Calculated properties

Tl2Se (P-3m1) by MACE-MPA-0 (machine-learned potential) => shear modulus (Hill average) 6.12 GPa, Young's modulus (Hill average) 15.78 GPa, elastic constant C11 27.28 GPa, elastic constant C12 9.27 GPa, elastic constant C13 8.91 GPa, elastic constant C33 12.69 GPa
TaCo3 (I4/mmm) by WC => density of states within about 0.2 eV of the Fermi level 1.230 states/eV per atom
Be2Cd2SeTe3 (P3m1) by SevenNet-l3i5 (machine-learned potential) (remark: without LO-TO splitting) => highest zone-center phonon frequency 410 cm-1
O6Si2Ti (C2), +3.6% shear strain between [001] and [010] by HSE => calculated smallest direct gap 6.157 eV
ordered In0.75Al0.25P (R-3m) by r²SCAN => volume 19.6 Å³/atom
BiIn (P21/m) by GGA-PBEsol (remark: doubtful) => energy relative to the P2/m order with 50% unlike pairs 10.81 meV/atom
CdSr5 (P4/mmm) by DFT-LDA => density of states within about 0.2 eV of the Fermi level 0.989 states/eV per atom
GeNi4TiZn2 (Immm) by GGA-PBEsol => density of states within about 0.4 eV of the Fermi level 0.548 states/eV per atom, shear modulus (Hill average) 52.07 GPa, Young's modulus (Hill average) 141.9 GPa, highest zone-centre vibration of the computed cell 329.0 cm⁻¹, energy relative to the P4/mmm order with 100% unlike pairs -6.580 meV/atom, Poisson's ratio (Hill average) 0.363
Ba2Cu4S5SeSn2Te2 (P1) by GGA-PBEsol => density 5.217 g/cm³, mean distance to the nearest neighbour 2.452 Å, lattice constant a 6.647 Å, lattice constant b 7.540 Å, lattice constant c 8.022 Å, mean distance from the Cu site to its first shell of neighbours 2.523 Å
Al4Ni3Ru (P4/mmm) by MACE-MPA-0 (machine-learned potential) (remark: without LO-TO splitting) => highest zone-center phonon frequency 352 cm-1
theta-TaN (P-6m2), -1.2% biaxial strain in the (10-10) plane by HSE => volume 10.5 Å³/atom; vs expt.: unstrained TaN (P-6m2): volume 10.78 Å³/atom (diffraction)
Hf2PdS6 (P-1) by r2SCAN+D3(BJ) => formation energy -1.25 eV/atom